DFT results

crystal, space group, theory, remark, result, measured
V3Si, P42/n, r2SCAN meta-GGA, -, largest atomic moment 0.52 μB; magnetisation 0.00 T; size of the spin polarisation at Fermi level 0.00 %; lead of parallel spins over the best other order -11 meV per magnetic atom, -
Y3Au, Pnma, r2SCAN meta-GGA, -, largest atomic moment 0.06 μB; magnetisation 0.05 T; size of the spin polarisation at Fermi level 10 %; lead of parallel spins over the best other order 6 meV per magnetic atom, -
Fe2MgCu3O8, C2/m, r²SCAN+U, -, largest atomic moment 3.70 μB; magnetisation 0.41 T; size of the spin polarisation at Fermi level 100 %; lead of parallel spins over the best other order -193 meV per magnetic atom, -
Ga2FeF9, P-3c1, r²SCAN+rVV10, -, largest atomic moment 4.05 μB; magnetisation 0.00 T; lead of parallel spins over the best other order -2 meV per magnetic atom, -
Ni3CoGe4, Pm, r2SCAN meta-GGA, the magnetic order is undecided, largest atomic moment 0.34 μB; magnetisation 0.00 T; size of the spin polarisation at Fermi level 0.00 %; lead of parallel spins over the best other order -1 meV per magnetic atom, -
MnCoMg30O32, P4/mmm, r²SCAN+U, the magnetic order is undecided, largest atomic moment 4.17 μB; magnetisation 0.04 T; lead of parallel spins over the best other order -32 meV per magnetic atom, -
Sr2F5, Ibam, r²SCAN+rVV10, the magnetic order is undecided, largest atomic moment 0.36 μB; magnetisation 0.12 T; size of the spin polarisation at Fermi level 100 %; lead of parallel spins over the best other order 0.0 meV per magnetic atom, -
Ce2InO2, I4/mmm, r2SCAN meta-GGA, -, largest atomic moment 0.73 μB; magnetisation 0.00 T; size of the spin polarisation at Fermi level 0.00 %; lead of parallel spins over the best other order -22 meV per magnetic atom, -
Heusler FeCo2Ge, -, r²SCAN+rVV10, -, largest atomic moment 3.11 μB; magnetisation 1.52 T; size of the spin polarisation at Fermi level 100 %; lead of parallel spins over the best other order 179 meV per magnetic atom, saturation moment per atom 1.385 μB (full-Heusler)
TlCu2Gd2, Cmmm, r2SCAN meta-GGA, -, largest atomic moment 7.18 μB; magnetisation 1.61 T; size of the spin polarisation at Fermi level 20 %; lead of parallel spins over the best other order 5 meV per magnetic atom, -
Mo2Mg4O9, C2/c, r²SCAN+rVV10, -, largest atomic moment 0.48 μB; magnetisation 0.15 T; lead of parallel spins over the best other order 2 meV per magnetic atom, -
MoNb7Li24O32, Cm, r2SCAN meta-GGA, the magnetic order is undecided, largest atomic moment 0.43 μB; magnetisation 0.02 T; lead of parallel spins over the best other order 0.0 meV per magnetic atom, -
C14 Laves phase Ni3Mo2Si, -, r2SCAN meta-GGA, the magnetic order is undecided, largest atomic moment 0.43 μB; magnetisation 0.24 T; size of the spin polarisation at Fermi level 18 %; lead of parallel spins over the best other order 0.0 meV per magnetic atom, -
SnMg5Sc6, Cmmm, r2SCAN meta-GGA, -, largest atomic moment 0.32 μB; magnetisation 0.00 T; size of the spin polarisation at Fermi level 0.00 %; lead of parallel spins over the best other order -5 meV per magnetic atom, -
NiMgSi2O6, C2/c, r²SCAN+U, -, largest atomic moment 1.72 μB; magnetisation 0.00 T; lead of parallel spins over the best other order -2 meV per magnetic atom, -
Sc7As3, I4/mcm, r2SCAN meta-GGA, the magnetic order is undecided, largest atomic moment 0.30 μB; magnetisation 0.00 T; size of the spin polarisation at Fermi level 0.00 %; lead of parallel spins over the best other order -4 meV per magnetic atom, -